Calculated properties

We ran r²SCANh on tetragonal Ti2SnO6 (P4_2/mnm) and found that its calculated E_g (direct) is 3.01 eV, its calculated band gap with SOC is 3.01 eV, its mass density is 5.28 g/cm3 and its decomposition energy ΔE_d (compound minus competing phases) is 39 meV atom⁻¹. We ran r²SCAN on chalcopyrite-type BeSiP2 and found that its bulk elastic modulus is 100 GPa. When GaCrSe3 (Pnma) is calculated with r²SCAN+rVV10, the calculated band gap is 1.4 eV. We ran r²SCAN on the (230) surface of Cu2ZnSiSe2S2 (Pc) (remark: perhaps lowered by a distortion) and found that its specific surface energy is 0.4 J m⁻². In the lab, In0.75Ga0.25P (P63mc) shows a band gap of 1.6 eV (nanostructure, 10 K, photoluminescence assigned to band-to-band emission). When cubic ordered In0.75Ga0.25P (P-43m) is calculated with G0W0 with spin-orbit coupling, the calculated band gap is 1.6 eV. We ran a photodiode's simulation (drift-diffusion, with HSE06's gap and AMSET on r²SCAN's bands) on wurtzite-derived ZnSiN2 (remark: for evenly absorbed light, since the calculation absorbs none) and found that its PD bandwidth is 4.73 GHz and its saturation current density J_sat is 740.1 A/cm². When trigonal Zr3CN2 (P-3m1) is calculated with r²SCAN, the magnetic moment per atom is 0.0 μ_B/atom. Measurements on GaN (hexagonal, P63mc) find a thermal conductivity of 210 W/(m K). When hexagonal GaN (P6_3mc) (temperature: 300) is calculated with Boltzmann equation in PET-MAD, on a structure that the potential relaxed and DFT didn't, the MLIP-BTE ⟨κ_lat⟩ at 300 K is 213.14 W m⁻¹ K⁻¹, the κ_L along the highest-κ_L direction (BTE, MLIP, 300 K) is 213.29 W m⁻¹ K⁻¹, the Boltzmann-transport lattice thermal conductivity κ_l along the poorest-conducting direction at 300 K from a machine-learned force field is 213.07 W m⁻¹ K⁻¹, the MLIP-based Boltzmann-transport lattice thermal conductivity anisotropy (highest/lowest direction) at 300 K is 1.00, the directionally averaged lattice thermal conductivity κ_L of the isotopically pure crystal at 300 K from the phonon BTE with an ML potential is 288.64 W m⁻¹ K⁻¹ and the MLIP-BTE average phonon linewidth normalized by frequency at 300 K is 0.17 %. We ran Meep, on r²SCAN with the gap of HSE06 on alpha-Ge3N4 and found that its flat-lens zone efficiency η under 532 nm illumination is 34.2 %. When monoclinic Li2Ca3Zn2P4 (C2/m) is calculated with r²SCAN+rVV10, the calculated band gap is 1.0 eV. When Na2Ni7O14 (P-1) (temperature: 300) is calculated with Boltzmann equation in PET-OMat, on a structure that the potential relaxed and DFT didn't (remark: without scattering by spins), the MLIP-BTE ⟨κ_lat⟩ at 300 K is 3.79 W m⁻¹ K⁻¹, the κ_L along the highest-κ_L direction (BTE, MLIP, 300 K) is 7.02 W m⁻¹ K⁻¹, the Boltzmann-transport lattice thermal conductivity κ_l along the poorest-conducting direction at 300 K from a machine-learned force field is 0.73 W m⁻¹ K⁻¹, the MLIP-based Boltzmann-transport lattice thermal conductivity anisotropy (highest/lowest direction) at 300 K is 9.58, the directionally averaged lattice thermal conductivity κ_L of the isotopically pure crystal at 300 K from the phonon BTE with an ML potential is 3.82 W m⁻¹ K⁻¹ and the a-axis lattice thermal conductivity at 300 K (BTE, machine-learned potential) is 6.19 W m⁻¹ K⁻¹. When tetragonal Ti2TcIn (P4/mmm) is calculated with r²SCAN, the modulus of rigidity is 77 GPa and the E is 198 GPa. We ran r²SCAN+rVV10 on HfZrSeS5 (Pm) and found that its vdW-corrected r2SCAN phonon thermal conductivity κ_ph in the direction of best heat conduction at 300 K is 16.7 W m⁻¹ K⁻¹. When Zn3Al2S6 (C2) is calculated with r²SCAN, the atomic volume is 20 A^3/atom. We ran Boltzmann equation in r²SCAN, with Ca's mass set to 160 on monoclinic Ca2Mn3O8 (C2/m) (temperature: 300, mass of: Ca, mass: 160.0) (remark: without scattering by spins) and found that its b-axis lattice thermal conductivity at 300 K (BTE, r2SCAN) with the atomic mass of one element changed is 10.23 W m⁻¹ K⁻¹ and its phonon thermal conductivity in the c direction at 300 K from the BTE with r2SCAN force constants and one element assigned a different mass is 12.42 W m⁻¹ K⁻¹. We ran r²SCAN+rVV10 on La3Ni4 (Cmcm) and found that its ratio of the two largest principal plasma energies (smaller/larger) is 0.93, its fraction of incident solar radiation absorbed by a flat surface is 42 %, its visible light transmittance of a film 10 nm thick is 19 %, its plasmonic figure of merit −ε′/ε″ at 633 nm is 0.00, its power reflection coefficient at 633 nm is 57 % and its reflectance difference between polarizations at 633 nm is 2 points. When orthorhombic AgZn2BO4 (Pmn2_1) is calculated with r²SCAN, the formation energy from the elements is -1.6 eV atom⁻¹. When NdZrH4 (P4/mmm) is calculated with r²SCAN, the formation energy from the elements is -0.7 eV atom⁻¹. When orthorhombic LaFe2Al8 (Pbam) is calculated with r²SCAN, the modulus of rigidity is 76 GPa and the E is 181 GPa. We ran r²SCAN+DMFT at 600 K with a fixed double counting on orthorhombic ScFe2Si2 (Pbcm) and found that its relative change in resistivity for a tenfold reduction in the assumed scattering rate is 5 % and its paramagnetic DMFT electronic thermal conductivity at 600 K is 2.1 W m⁻¹ K⁻¹. We ran r²SCAN+rVV10 on orthorhombic K2TiTeS2 (Cmcm) and found that its magnetic moment per atom is 0.0 μ_B/atom. We ran strained cells' stresses (r²SCAN) on orthorhombic KAlSb4 (Pnma) and found that its AMSET input longitudinal modulus is 46 GPa. When monoclinic Ba2CeAg2S5 (C2/m) is calculated with r²SCAN+rVV10, the bulk elastic modulus is 52 GPa. We ran r²SCAN on orthorhombic CaDyScSe4 (Pnma) and found that its r2SCAN full-QHA average linear CTE at 300 K is 13.1 10⁻⁶/K and its degree of cancellation of the positive thermal expansivity contribution by negative-γ phonon modes at T = 300 K (r2SCAN meta-GGA) is 0.00 %.